Simulation summary

Sc3AlN4 (Cmmm), -1.6% biaxial strain in the (001) plane | PET-OMAD-S (machine-learned potential) (remark: without LO-TO splitting) | highest zone-center phonon 727 cm⁻¹
Ta<sub>5</sub>HfC<sub>6</sub> (P-3m1, #164), -1.2% uniaxial deformation along [0001] | PET-OMat-S (machine-learned potential) | volume 11 Å³ per atom
HfSe<sub>2</sub> (hafnium diselenide), ultrathin sheet | LDA | computed smallest direct gap 1.298 eV
PdNbSi<sub>2</sub> (Pmma, #51) | PBEsol | formation energy -0.5 eV per atom
In<sub>2</sub>GeSiO<sub>7</sub> (Cm, #8) | PBEsol | electron effective mass 0.30 electron masses
Co<sub>3</sub>Rh<sub>3</sub>MoTi (P4mm, #99) | PET-OMat-S (machine-learned potential) | volume 13 Å³ per atom
Mo<sub>3</sub>Ti<sub>3</sub>C<sub>4</sub>Si<sub>2</sub> (P-3m1, #164) | PBEsol (remark: doubtful: it includes the strain energy of another functional's geometry) | formation energy -0.6 eV per atom
Cs<sub>3</sub>PBr<sub>6</sub> (Fm-3m, #225) | PBEsol (remark: doubtful: it includes the strain energy of another functional's geometry) | formation energy -1.3 eV per atom
NbTaTiC<sub>3</sub> (P-3m1, #164), P-3m1-type order, 33% pairs of dissimilar atoms | LDA (remark: doubtful: it includes the strain energy of another functional's geometry) | energy relative to the P3m1 order 0.009 meV/atom
Ge<sub>2</sub>NI, ultrathin sheet | PW91 | ionization energy 5.2 eV
CsMgCl<sub>3</sub> (cesium magnesium chloride) (R-3m, #166) | PBEsol | computed smallest direct gap 5.127 eV; vs expt.: CsMgCl3 (P63/mmc): band gap 8.5 eV
Co<sub>2</sub>FeMn (P4/mmm, #123) | MEAM (force field) (remark: without LO-TO splitting) | highest zone-center phonon 283 cm⁻¹